Compound & Symmetry & System & Theory & Remark & Result & measured \\
\hline
ZnCdTe$_2$ & P3m1 & - & LDA & - & elastic constant C44 13.88 GPa; Poisson's ratio (Hill average) 0.351; longitudinal speed of sound in a polycrystal 3.512 km/s; transverse speed of sound in a polycrystal 1.684 km/s; elastic Debye temperature 180.5 K & - \\
MgAu8Ga2 & P-1 & neutral Au vacancy (site 1 of 4), 33-atom cell, from the pure elements & PET-OMat-S (machine-learned potential) & - & formation energy 0.30 eV & - \\
GaIn$_4$As$_5$ & Cm & V$_{\mathrm{In}}$[0] defect (site 4 of 4), 30-atom cell & HSE06 & doubtful: the moment doesn't fit the electron count, so bands are partly filled on this k-mesh & calculated widest gap near the Fermi level 0.210 eV; calculated gap between filled and empty levels 0.000 eV; net spin moment of the cell 0.751 μB; largest spin moment on one atom 0.286 μB & Ga0.2In0.8As (alloy, F-43m): band gap = 0.51 eV (film, 300 K, direct; epitaxial single crystal on (100) GaAs, n = 1e17-1e18 cm-3, electroreflectance) \\
AuAgCs$_8$Br$_6$ & Immm & - & MS-B86bl & doubtful & hole mass (harmonic mean over directions) 2.913 m_e & - \\
Pd4Cu3In2 & C2/m & (010) surface, 6.0 Å film & HSE06 & doubtful & density of states within about 0.2 eV of the Fermi level 0.376 states/eV per atom & - \\
Y$_6$SiS$_5$ & C2/m & In$_{\mathrm{Y}}$ defect (site 1 of 2), 1 in 18 & HISS & - & density of states within about 0.4 eV of the Fermi level 0.282 states/eV per atom & - \\
BiRh$_2$Ba$_3$O$_9$ & P$\bar{3}$m1 & V$_{\mathrm{O}}$[0] defect (next to 1 Rh), 30-atom cell, from the pure elements & TM & doubtful: it includes the strain energy of another functional's geometry & formation energy 2.19 eV & - \\
BiAg$_4$Sr$_2$Sb$_3$ & P$\bar{4}$m2 & Pb$_{\mathrm{Sb}}$ defect (4-fold site), 1 in 12 & HSE06 & - & density of states within about 0.4 eV of the Fermi level 0.204 states/eV per atom & - \\
MoTa$_2$ZrS$_8$ & Pmm2 & V$_{\mathrm{S}}$[0] defect (next to 1 Ta and 2 Zr), 24-atom cell & HSE06 & - & net spin moment of the cell 0.004 μB; largest spin moment on one atom 0.004 μB & - \\
InHgCsCl$_6$ & P312 & (11$\bar{2}$0)-oriented surface, 6.8 Å film & HSE06 & - & electron affinity 3.67 eV & - \\
Al$_3$MnZr$_3$Si$_2$ & P$\bar{6}$2m & (10$\bar{1}$0)-oriented surface, 11.4 Å film & PBEsol & - & surface energy 1.80 J/m2 & - \\
cuprous oxide & Cmcm & (100)-oriented surface, 3.7 Å film & r2SCAN & - & surface energy 0.69 J/m2 & - \\
CdCu$_2$SiS$_4$ & Pmn2$_1$ & As$_{\mathrm{S}}$ defect (site 1 of 3), 1 in 16 & r2SCAN & - & substitution energy 1.76 eV & - \\
Bi$_2$SnBa & Cmcm & (001)-oriented surface, 9.0 Å film & HSE06 & - & work function 4.01 eV & - \\
Pt$_3$YAs & I4mm & - & HSE06 & - & density of states within about 0.4 eV of the Fermi level 0.334 states/eV per atom & - \\
Mo$_2$S$_2$SeTe & Pm & 2D form, 4 layers & TASK & - & calculated band gap 0.00 eV & - \\
Cu$_3$AuPd$_2$ & P4/mmm & - & SOGGA & - & density of states within about 0.2 eV of the Fermi level 0.289 states/eV per atom & - \\
Pt$_2$SnSe$_6$ & P$\bar{3}$1m & - & mBEEF & - & hole mass (harmonic mean over directions) 0.706 m_e & - \\
scandium digermanide & Cmcm & (001)-oriented surface, 9.4 Å film & HSE06 & doubtful: it includes the strain energy of another functional's geometry & surface energy 1.21 J/m2 & - \\
CuRuYLa & F$\bar{4}$3m & (110)-oriented surface, 7.3 Å film & WC & - & density of states within about 0.2 eV of the Fermi level 0.751 states/eV per atom & - \\
Al$_8$C$_3$N$_4$ & R$\bar{3}$m & - & r2SCAN-L & - & density of states within about 0.4 eV of the Fermi level 0.091 states/eV per atom & - \\
Zr4C2NO & R-3m & neutral N vacancy, 32-atom cell & LDA & - & density of states within about 0.4 eV of the Fermi level 0.296 states/eV per atom & - \\
Sn$_5$Te$_6$ & C2/m & - & HSEsol & - & calculated band gap 0.00 eV & - \\
AlPd$_2$ & Pnma & (001)-oriented surface, 7.8 Å film & r2SCAN & - & work function 4.48 eV & - \\
Cd$_3$MgSe$_2$Te$_2$ & P3m1 & V$_{\mathrm{Mg}}$[0] defect (next to 3 Se and 1 Te), 48-atom cell & r2SCAN & - & mean outward shift of the defect site's first shell of neighbours 0.049 Å; largest shift of a host atom 0.299 Å & - \\
Sn$_5$Ge$_5$Si$_2$ & P3m1 & P$_{\mathrm{Ge}}$ defect (site 1 of 5), 1 in 15 & PBEsol & - & calculated gap between filled and empty levels 0.000 eV & - \\
CdAlSbS & R3m & (11-20) surface, 6.4 Å film & HISS & - & calculated band gap 1.94 eV & - \\
VSb$_2$Se$_4$ & C2/m & - & LDA & - & largest spin moment on one atom 2.978 μB & - \\
AgLi$_2$I$_3$ & Cmc2$_1$ & - & optB88-vdW & - & formation energy -1.23 eV/atom & - \\
1T-phase tungsten diselenide & - & - & rVV10 & - & volume 21.6 Å³/atom & WSe2 (P63/mmc): volume = 20.26 Å³/atom (diffraction) \\
InSc$_3$N$_2$ & P6$_3$/mmc & P$_{\mathrm{N}}$ defect, 25% P & r2SCAN & - & density of states within about 0.4 eV of the Fermi level 0.324 states/eV per atom & - \\
Cu$_2$CaSi & P6$_3$/mmc & Ag$_{\mathrm{Cu}}$ defect, 1 in 16 & HSE12s & doubtful & density of states within about 0.4 eV of the Fermi level 0.248 states/eV per atom & - \\